Simulation summary

Within PBEsol, Al3 Cu2 Pd1 Sc1 Zr2 (Amm2, no. 38) is found to have a density of states within about 0.4 eV of the Fermi level of 0.663 states/eV per atom.
The (001) facet of Mo3 Nb2 W2 (C2/m, no. 12) (14.1 Å thick) was studied in PBEsol, where its density of states within about 0.2 eV of the Fermi level equals 0.710 states/eV per atom.
Within LDA, Al1 As1 In3 N3 (P3m1, no. 156) is found to have a density of states within about 0.4 eV of the Fermi level of 0.073 states/eV per atom.
Within HSE06, a neutral O interstitial in Ba3OS2 (P-3m1) (24-atom cell, from the pure elements) (remark: doubtful: it includes the strain energy of another functional's geometry) is found to have a formation energy of -0.92 eV.
Within r²SCAN-L, substitutional In on the Zn site in Au1 Cu2 Zn1 (P4/mmm, no. 123) (1 in every 8 substituted) (remark: doubtful: it includes the strain energy of another functional's geometry) is found to have a substitution energy of 0.37 eV.
Within PBEsol, the (010) facet of Cu1 Sb1 Se3 Sn1 (P2₁/m, no. 11) (8.0 Å thick) is found to have an electron affinity of 4.41 eV.
Measurements on undoped B1 O2 Se1 Y1 (Cmc21) find a band gap of 3.45 eV (optical). Substitutional Cl on the O site (next to 2 B) in B1 O2 Se1 Y1 (Cmc2₁, no. 36) (1 in every 12 substituted) was studied in HSE06, where its calculated widest gap near the Fermi level equals 2.833 eV and its calculated gap between filled and empty levels equals 0.000 eV.
Within PBEsol, substitutional Cl on the S site (4-fold site) in La1 Ni1 S3 Sc1 (P2₁/m, no. 11) (1 in every 12 substituted) is found to have a substitution energy of 0.66 eV.
Within optB88-vdW, the (110) facet of Al1 Rh1 Ru1 Ti1 (F-43m, no. 216) (8.5 Å thick) is found to have a work function of 4.74 eV.
The (100) surface of BaSrCdAs2 (Cmc21) (9.0 Å film) was studied in PBEsol, where its electron affinity equals 3.08 eV.
Substitutional P on the N site in Hf1 Mo1 N1 (P3m1, no. 156) (1 in every 9 substituted) was studied in PBEsol, where its substitution energy equals 1.39 eV.
Within PBEsol, SnGeTe2 (Pm) is found to have a lattice constant a of 4.404 Å, a lattice constant b of 4.290 Å and a lattice constant c of 12.22 Å.
Within PBEsol, substitutional P on the S site (site 3 of 3) in Cd6 S5 Se1 (P2/m, no. 10) (1 in every 10 substituted) is found to have a density of states within about 0.4 eV of the Fermi level of 0.261 states/eV per atom.
Within r²SCAN+rVV10, Mg substituting for Al (site 1 of 2) in In2Al3N5 (C2) (1 in 9) is found to have a net spin moment of the cell of 1 μB and a largest spin moment on one atom of 0.169 μB.
The (0001) facet of Cu1 Pd3 (P6₃/mmc, no. 194) (11.1 Å thick) was studied in BEEF-vdW, where its work function equals 5.35 eV.
Within LDA, the (10-11) surface of Fe2Co3 (R-3m) (6.4 Å film) (remark: not the ground state) is found to have a net magnetic moment of 2.03 μB/atom.
Cu1 Rh1 Ti1 (I4mm, no. 107) was studied in BLYP (remark: doubtful: it includes the strain energy of another functional's geometry), where its formation energy equals -0.47 eV/atom.
Substitutional Se on the Te site (site 1 of 6) in In3 Sb1 Te6 (P2₁/m, no. 11) (1 in every 24 substituted) was studied in HSE06+D3(BJ), where its calculated widest gap near the Fermi level equals 0.395 eV and its calculated gap between filled and empty levels equals 0.395 eV.
In substituting for Zn (next to 12 Zn) in PdZn7 (Fm-3m) (1 in 28) was studied in BEEF-vdW (remark: doubtful: it includes the strain energy of another functional's geometry), where its substitution energy equals 0.84 eV.
Experiment gives bulk NbRh (L1_0, P4/mmm) a band gap of 0 eV (a metal, no gap). Within HSE03, the (010) surface of NbRh (P21/m) (6.8 Å film) is found to have a calculated band gap of 0.00 eV.
Within LDA, the (010) facet of Al5 Ni1 Rh6 (Cmmm, no. 65) (18.8 Å thick) is found to have a net magnetic moment of 0.08 μB/atom.
Within PET-MAD-S 1.6 (machine-learned potential), Bi2 Mg1 Sr2 (Cmc2₁, no. 36) (remark: without LO-TO splitting) is found to have a highest zone-center phonon frequency of 227 cm-1.
Within BEEF-vdW, a neutral Sc vacancy (14-fold site) in Sc3PdAg2 (P4/mmm) (24-atom cell, from the pure elements) (remark: doubtful: it includes the strain energy of another functional's geometry) is found to have a formation energy of 1.60 eV.
Within r2SCAN, Ca1 O5 V2 (Cmcm, no. 63) is found to have a mean electron effective mass of 3.34 m_e.